Simulation summary

We ran GFN1-xTB (tight binding) on MoSi4C5 (space group R3m) (-0.5% biaxial strain in the (0001) plane) and found that its electronic density of states near the Fermi level (within about 0.2 eV) is 0.160 states/eV per atom.

We ran LDA on GeSi4C (space group P3m1) and found that its E_f is 0.36 eV per atom.

We ran optPBE-vdW on Ni₂CoCuIn₈ (space group P422) and found that its electronic density of states near the Fermi level (within about 0.4 eV) is 0.616 states/eV per atom.

We ran PBEsol on Li₂AgIn (space group F-43m) and found that its E_f is -0.31 eV per atom.

When TaSe2 (2H, P63/mmc) is measured, the band gap is 0 eV (a metal, no gap). When 1T-tantalum diselenide (space group P-3m1) is calculated with HSE06, the calculated bandgap is 0.00 eV.

Experimentally, unstrained Ti3Cu4 (I4/mmm) has a volume of 13.86 Å³/atom (diffraction). When Ti₃Cu₄ (space group I4/mmm) (-1.6% [001] uniaxial strain) is calculated with SevenNet-l3i5 (machine-learned potential), the volume is 14.0 Å3/atom.

We ran HSE06 on KBaP (space group F-43m) and found that its a is 7.630 Å, its density ρ is 3.101 g/cm3, its average distance from each atom to its closest neighbor is 3.304 Å, its minimum first-shell coordination distance d_min of Ba is 3.304 Å and its largest Ba–ligand distance in the first coordination shell is 3.304 Å.

We ran PBEsol on Fe₂Te (space group C2/m) and found that its volume is 16.0 Å3/atom.

We ran rSCAN on NbSi (space group Amm2) (remark: doubtful: it includes the strain energy of another functional's geometry) and found that its E_f is -0.35 eV per atom.

We ran PET-MAD-S 1.6 (machine-learned potential) on Ta₂Ti₂BiSb (space group I4mm) (remark: without LO-TO splitting) and found that its highest phonon wavenumber at q = 0 (without LO–TO splitting) is 279 cm⁻¹.

We ran r²SCAN+D3(BJ) on C₁₆H₆N₄O₄ (space group P2₁) (at 1.5 GPa) (remark: without LO-TO splitting) and found that its highest phonon wavenumber at q = 0 (without LO–TO splitting) is 3299 cm⁻¹.

We ran AM05 on Ba₂TiNbO₆ (space group P4/mmm) and found that its volume is 13.2 Å3/atom.